Simulation summary

Task: estimate the HSE06 hybrid DFT result for LaZnAl (P-6m2).
Answer: theoretical band gap Eg 0.0 eV

In the lab, ZnO2 (Pa-3) shows a band gap of 4.5 eV (nanostructure, optical measurement).
Q: What does HSE06 hybrid DFT give for zinc peroxide (Pa-3)?
A: The theoretical band gap Eg is 4.5 eV.

Q: What does r2SCAN meta-GGA give for PdZn3 (I4/mmm)?
A: The theoretical band gap Eg is 0.0 eV.

As measured, Cd0.5Zn0.5S0.5Se0.5 (wurtzite, P63mc) has a band gap of 2.45 eV (film, 300 K, optical transmission).
Task: estimate the DFT-LDA result for ZnCdSSe (Cm) (-0.5% biaxial strain in the (001) plane).
Answer: theoretical band gap Eg 0.8 eV

Task: estimate the SG4 result for Ti2VSi2Ge (Cmmm).
Answer: theoretical band gap Eg 0.0 eV

Task: estimate the HSE06 hybrid DFT result for ordered AuTlI1.5Br2.5 (P1) (ε_biax = +3% in the (001) plane, all other strains zero).
Answer: theoretical band gap Eg 1.2 eV

Task: estimate the HSE06 hybrid DFT result for CdSn2Se2Te (P3m1) (biaxially strained by -1.5% in the (0001) plane).
Answer: theoretical band gap Eg 0.0 eV

Task: estimate the revPBE0 result for LiIBr2 (P63/mmc) (uniaxial strain ε = +2% along [1-100]).
Answer: theoretical band gap Eg 2.6 eV

Task: estimate the M06-SX result for CuZnBi (F-43m).
Answer: theoretical band gap Eg 0.0 eV

Q: What does HISS give for HfMoGe (Pnma) (uniaxial strain ∥ [010]: +1.5%, transverse dimensions constant)?
A: The theoretical band gap Eg is 0.0 eV.

Q: What does HSEsol give for Zr2VMn (R-3m) (on the lattice of Zr2VW)?
A: The theoretical band gap Eg is 0.0 eV.

Q: What does r2SCAN+SOC give for Rh5Cu (P4/mmm)?
A: The theoretical band gap Eg is 0.0 eV.

When ZnSiAs2 (I-42d) at ambient pressure is measured, the band gap is 1.7 eV.
Q: What does DD-RSH-CAM give for chalcopyrite zinc silicon arsenide (at 1.5 GPa)?
A: The theoretical band gap Eg is 1.8 eV.

Task: estimate the HSE06 hybrid DFT result for RbScCdBr6 (P312).
Answer: theoretical band gap Eg 4.3 eV

Q: What does LDA+U give for KCuCdS2 (Cmme)?
A: The theoretical band gap Eg is 2.1 eV.

Q: What does HSE06 hybrid DFT give for WAlO4 (C2/m) (biaxially strained by +1% in the (010) plane)?
A: The theoretical band gap Eg is 2.3 eV.

Q: What does HSE06 hybrid DFT give for ScZrZn2 (Amm2)?
A: The theoretical band gap Eg is 0.0 eV.

Q: What does AM05 give for La2SbSe (C2/m)?
A: The theoretical band gap Eg is 0.0 eV.

Q: What does HSE06 hybrid DFT give for ordered InP0.4As0.2Sb0.4 (I-4m2)?
A: The theoretical band gap Eg is 0.4 eV.

Q: What does r2SCAN meta-GGA give for SrCaAuSb (I-4m2)?
A: The theoretical band gap Eg is 0.7 eV.

Q: What does HSE06 hybrid DFT give for SrPd2In (P63/mmc) (uniaxial strain ε = -1% along [11-20])?
A: The theoretical band gap Eg is 0.0 eV.

Q: What does vdW-DF-cx give for Au2CdSiS4 (Pmn21)?
A: The theoretical band gap Eg is 1.4 eV.

In the lab, TiTe2 (P-3m1) shows a band gap of 0 eV (metallic, no gap).
Task: estimate the HSE12+SOC result for titanium ditelluride (Pbcn).
Answer: theoretical band gap Eg 0.0 eV

Q: What does SCAN give for ZrPS (P4/nmm)?
A: The theoretical band gap Eg is 0.0 eV.